We ran LDA on SiSSe [#46] ((010) in-plane biaxial strain of +2%) (remark: doubtful: it relaxed to a cell whose proportions differ from the given one's by over 8%) and found that its volume per atom is 25.1 A^3/atom.
We ran PET-MAD-S 1.6 (machine-learned potential) on Zn5CaS4Te2 [#156] (remark: without LO-TO splitting) and found that its top zone-centre optical mode is 334 cm^-1.
When GaAl3As2BiSb [Cm] is calculated with GGA-PBEsol (remark: without LO-TO splitting), the top zone-centre optical mode is 346 cm^-1.
When AlIn3As2Sb2 [#25] (uniaxial [010] strain of +3%) is calculated with PET-OMAD-S (machine-learned potential), the volume per atom is 30.2 A^3/atom.
When HfSi3C4 [#115] is calculated with LDA, the computed energy band gap is 0.52 eV.
When W3Nb2Ta [#10] is calculated with HSE, the density of electronic states g(E) within roughly 0.4 eV on either side of the Fermi level is 0.647 states/eV per atom.
We ran PET-OMat-S (machine-learned potential) on AlIn4As4Sb [#160] and found that its compression modulus is 47 GPa.
When SrMgCu2Zn2 [P-3m1] is calculated with r2SCAN-L, the density of electronic states g(E) within roughly 0.2 eV on either side of the Fermi level is 0.447 states/eV per atom.
When Li3Te [#221] (keeping the Ag3Te lattice) is calculated with LDA (remark: doubtful), the average band velocity magnitude at EF is 7.250 10⁵ m/s.
When NaO3 [#4] is calculated with GGA-PBEsol, the volume per atom is 13.4 A^3/atom. In the lab, NaO3 (Imm2) shows a volume of 13.33 Å³/atom (diffraction).
We ran PET-OMAD-S (machine-learned potential) on HgCdMgS3 [#115] and found that its compression modulus is 58 GPa.
When Al2Cu2Pt3Ag [#69] is calculated with r2SCAN+SOC, the density of electronic states g(E) within roughly 0.4 eV on either side of the Fermi level is 0.265 states/eV per atom.
We ran PET-OMAD-S (machine-learned potential) on TiSi3O8 [#10] and found that its compression modulus is 266 GPa.
When InZrSeS [#160] is calculated with optB88-vdW, the lowest optical phonon frequency at Γ (imaginary shown as negative) is 17.83 cm^-1.
We ran HISS+SOC on CdCuTeF [P4/nmm] and found that its volume per atom is 18.2 A^3/atom.
When δ-WN [#187] is calculated with r²SCAN, the a-axis lattice constant is 2.850 Å, the cell length c is 2.894 Å, the mass density is 16.13 g/cm3, the mean nearest-neighbour (NN) spacing is 2.191 Å, the shortest center-to-vertex distance in the W coordination polyhedron is 2.191 Å and the longest W–neighbour distance in the first coordination sphere is 2.191 Å. Experiment gives it a = 2.899, c = 2.832 Å (MoC type, hexagonal) and a density of 15940 kg/m³ (hexagonal).